Computed values

- CNb2Se2 (#166), initial symmetry C2/m: HSE06+D3(BJ) density of states within about 0.2 eV of the Fermi level 0.183 states/eV per atom, energy relative to the P-3m1 structure 7.69 meV/atom
- S6Se2TiW3 (#166): PET-OMAD-S (machine-learned potential) lowest optical phonon at the zone centre (negative if imaginary) -138.8 cm⁻¹
- Ca2S2Se2Ti (#139): DFT-PBEsol density of states within about 0.2 eV of the Fermi level 0.219 states/eV per atom
- Pd5Re (#65), (001) biaxial strain, ε = -2.4%: DFT-PBEsol density of states within about 0.2 eV of the Fermi level 0.958 states/eV per atom, energy relative to the unstrained cell 17.73 meV/atom, mean in-plane stress, positive in tension -8.341 GPa
- ScNi2Cd (Fm-3m), on the lattice of ScPd2Cd: SevenNet-l3i5 (machine-learned potential) bulk modulus 51 GPa
- MgSb2Sn2 (#36): DFT-PBEsol volume 27 Å³/atom
- H8Si (#119), at 0.5 GPa: HSE06+D3 change in volume -10.64 %
- Hf4Fe4Au2Rh2AlIn3 (Fmm2): PET-OMat-S (machine-learned potential) (remark: without LO-TO splitting) highest zone-center phonon frequency 277 cm-1
- C10H10O4S2 (#2): DFT-PBEsol calculated band gap 2.7 eV
- Sc2Se2Te (#71), (001) biaxial strain, ε = -1%: hybrid DFT (HSE06) calculated smallest direct gap 2.033 eV, hole mass (harmonic mean over directions) 0.242 m_e, energy relative to the unstrained cell 2.128 meV/atom, mean in-plane stress, positive in tension -1.280 GPa
- GeS2 (#122), uniaxially strained by -3% along [001]: RS-DDH calculated band gap 4.1 eV; vs measured: unstrained GeS2 (phase not stated): band gap = 3.4 eV
- PbSi7C2 (Cm): DFT (r2SCAN) formation energy 0.3 eV/atom
- Hf2SnS4Se2 (P3m1), +1.5% biaxial strain in the (0001) plane, other dimensions held: rev-vdW-DF2 onset of strong absorption (10 per μm) 1.778 eV, reflectance at 589 nm 39.71 %, refractive index at 589 nm 4.065, extinction coefficient at 589 nm 1.147, refractive index at 193 nm 1.846, extinction coefficient at 193 nm 2.425
- Mg2GeO4 (I-42d), -3% biaxial strain in the (001) plane: DFT-PBEsol volume 12 Å³/atom; vs measured: unstrained Mg2GeO4 (Fd-3m): volume = 10.01 Å³/atom (diffraction)
- Br2CrFGa (#123), AFM, alternating (110) planes: DFT-PBEsol density 4.647 g/cm³, mean distance to the nearest neighbour 2.482 Å
- Ba2Cl2CuO2 (#139): DFT (LDA) density of states within about 0.2 eV of the Fermi level 0.132 states/eV per atom
- Mn3P4 (#71): PBEsol+DMFT largest lasting moment of a d shell in the paramagnet 3.491 μB, largest instantaneous moment of a d shell 3.649 μB
- Ge2Hf3 (#127), shear strain of +2.25% between the [001] and [110] directions: rev-vdW-DF2 density of states within about 0.2 eV of the Fermi level 0.709 states/eV per atom
- GeO3Zr (#160): r2SCAN-L hole mass (harmonic mean over directions) 1.578 m_e
- BiFeNbO6Sr (#146), (0001) biaxial strain, ε = -1.5%: DFT-PBEsol largest spin moment on one atom 3.479 μB, energy relative to the unstrained cell 4.110 meV/atom, mean in-plane stress, positive in tension -3.505 GPa
- GeO5Sc2 (#15), uniaxially strained by -1% along [010]: DFT-PBEsol lowest optical phonon at the zone centre (negative if imaginary) 90.96 cm⁻¹, mean electronic relative permittivity 3.992, long-wavelength refractive index (mean over directions) 1.998
- At3Bi (#148): r2SCAN+D3(BJ) elastic constant C13 6.14 GPa, elastic constant C33 18.86 GPa, elastic constant C44 5.65 GPa, Poisson's ratio (Hill average) 0.261
- PtS6SnTi (#146), (0001) biaxial strain, ε = +2%: rev-vdW-DF2 (remark: doubtful: the cells may differ in a second way, such as a distortion that only some of them made, so their differences needn't come from the stated change) calculated smallest direct gap 0.726 eV
- CNb3Sn (#63): TASK calculated band gap 0.0 eV
- D03 AlCu3, +1% [111] uniaxial strain, lateral dimensions fixed: MS1 density of states within about 0.2 eV of the Fermi level 0.260 states/eV per atom, mean Fermi velocity 12.00 10⁵ m/s, energy relative to the unstrained cell 0.306 meV/atom, uniaxial stress, positive in tension 3.151 GPa
- Cs2HKO8S2 (#12), lattice fixed to that of Cs2KHSe2O8: hybrid DFT (HSE06) calculated smallest direct gap 6.741 eV
- GaSbO4 (P1): hybrid DFT (HSE06) calculated smallest direct gap 2.136 eV
- Pt8Zr (#139): SOGGA formation energy -0.5 eV/atom
- ScInAl2N4 (P3m1), -3% uniaxial strain along [0001], other dimensions held: PBE0 calculated smallest direct gap 3.803 eV
- AlGaS2Te (#9): DFT-PBEsol volume 25 Å³/atom
- C9H9ClN2O2 (#2), (001) plane strained biaxially by +2.4%, remaining dimensions unchanged: rVV10 calculated smallest direct gap 2.445 eV
- Mo2As3 (C2/m), -1.6% biaxial strain in the (001) plane: DFT (r2SCAN) volume 17 Å³/atom